Compound  Symmetry  observed  Theory  Remark  Theoretical band gap [eV]
La2N2S  C2/c  -  DFT-HSE06  -  1.27
orthorhombic Lu₆Ba₄O₁₃  Iba2, No. 45  -  DD-r²SCANH with spin-orbit coupling  -  4.75
Al2Ge4O11  P-1  -  DD-RSH-CAM with spin-orbit coupling  -  6.82
Hg2ZnTe2S  Cmc21  -  DFT-HSE06  -  0.79
orthorhombic ZrPbO₃  Amm2, No. 38  -  DD-RSH-CAM with spin-orbit coupling  -  3.95
Na3Bi2(BO3)3  P21/c  -  r²SCANh  -  4.62
MgGa2SiN4  Pmn21  -  r²SCAN+rVV10  -  3.60
monoclinic CrSb₂S₄Br  C2/m, No. 12  -  DFT-HSE06  -  1.77
In₅CuS₈ thiospinel  -  In5CuS8 (alloy, Fd-3m): band gap = 1.28 eV (300 K, photoresponse edge of a surface barrier)  DD-RSH-CAM with spin-orbit coupling  -  1.59
orthorhombic Ca₃TeSe₂  Immm, No. 71  -  an optimally tuned hybrid with spin-orbit coupling  -  3.08
tetragonal Al₂Ca₃O₆  I4/mmm, No. 139  -  DFT-HSE06  -  4.22
Ruddlesden-Popper Ba2ZrO4  I4/mmm  -  r²SCAN0  -  5.78
monoclinic BiCaSe₂Br  C2/m, No. 12  -  DFT-HSE06  -  2.26
trigonal Bi₄Mg₅Ca  P-3m1, No. 164  -  DFT-HSE06  without spin-orbit coupling  0.52
CdGeN2  Pna21  -  DFT-HSE06  -  2.31
RbCaZrF7  Cmcm  -  DFT-HSE06  -  8.45
triclinic AlGa₂AsSe₃  P1, No. 1  -  HSEsol  -  2.00
monoclinic As₂S₅  P2₁/c, No. 14  As2S5 (amorphous): optical gap = 2.2 eV (optical absorption edge)  evGW0  -  3.53
SrIn2O4  Pnma  band gap = 3.6 eV (tunnel structure)  evGW0  -  4.12
trigonal Ti₆AgCs₅Se₂₇  P31c, No. 159  -  DFT-HSE06  -  1.31
InSbTe2  R3m  -  DFT-HSE06  -  0.00
tetragonal TaCuAg₂Te₄  P-42m, No. 111  -  DFT-HSE06  -  1.83
orthorhombic SiSe₂  -  SiSe2 (phase not stated): band gap = 2.4 eV  DFT-HSE06  -  2.63
Sr4ZrN4  P-1  -  DFT-HSE06  -  1.76